First-principles data

1. SnAg₂Au (Pmm2, orthorhombic), (010) in-plane biaxial strain of -1.6%: PET-OMAD-S (machine-learned potential) energy relative to the unstrained structure 2.928 meV/atom, mean in-plane stress σ∥ (positive = tensile) -1.677 GPa
2. boron nitride (BN) (P-6m2, hexagonal): GFN1-xTB (tight binding) volume per atom 9.3 Å³/atom; vs expt.: BN (F-43m): volume = 5.91 Å³/atom (diffraction)
3. niobium monoarsenide (NbAs) (I4₁md, tetragonal): AM05 volume per atom 17.3 Å³/atom; vs expt.: volume = 17.39 Å³/atom (diffraction)
4. full-Heusler MnCo₂Si, [110], [001] shear strain component = +4.5%: AM05 net spin moment 1.25 μB/atom; vs expt.: unstrained MnCo2Si (full-Heusler, Fm-3m): saturation moment per atom = 1.27 μB (bulk)
5. L21 InCu₂Lu: r2SCAN (remark: doubtful: it includes the strain energy of another functional's geometry) formation energy -0.34 eV/atom
6. cubic perovskite lead titanium oxide, relaxed from Pm-3m: r2SCAN calculated lowest direct bandgap 1.964 eV
7. Mg2Cd2SSeTe2 (Pmm2), +1% biaxial strain in the (001) plane: r2SCAN orientationally averaged effective hole mass (harmonic average) 0.373 m0, energy relative to the unstrained structure 0.722 meV/atom, mean in-plane stress σ∥ (positive = tensile) 0.417 GPa
8. Sn4PbGeSe6 (C2/m): PET-OMAD-S (machine-learned potential) B0 54 GPa
9. Zn4SiGe3N8 (P1), -2.4% uniaxial strain along [010]: r2SCAN volume per atom 11.5 Å³/atom
10. Sn2CO6 (C222): PBE density ρ 3.806 g cm⁻³, average nearest-neighbor distance ⟨dNN⟩ 1.639 angstrom, lattice parameter a 5.462 angstrom, lattice parameter b 9.121 angstrom, unit-cell edge length c 6.051 angstrom, mean distance between the tin site and the 4 closest atoms 1.944 angstrom
11. SnPdSe (P2₁3, cubic): MACE-MPA-0 (machine-learned potential) (remark: without LO-TO splitting) highest optical phonon frequency at Γ 171 cm^-1
12. Sn4S5Se3, sheet, +4.8% biaxial strain in its plane: PBEsol energy relative to the unstrained structure 42.60 meV/atom, mean in-plane 2D stress (positive = tensile) 3.333 N/m
13. SiGe (P3m1): r2SCAN calculated lowest direct bandgap 1.110 eV
14. Co₆WTa (P4/mmm, tetragonal), -3.6% biaxial strain in (001), no Poisson relaxation: PBEsol average nearest-neighbor distance ⟨dNN⟩ 2.432 angstrom, distance from tantalum to the closest atom in its first coordination shell 2.432 angstrom, distance from Ta to its farthest first-shell neighbor 2.503 angstrom
15. PbCdSe2 (P3m1): GLLB-SC calculated electronic band gap 2.05 eV
16. ordered GaTe₀.₂₅Se₀.₂₅S₀.₅ (P3m1, trigonal): PET-OMAD-S+D3(BJ) (machine-learned potential) (remark: without LO-TO splitting) highest optical phonon frequency at Γ 337 cm^-1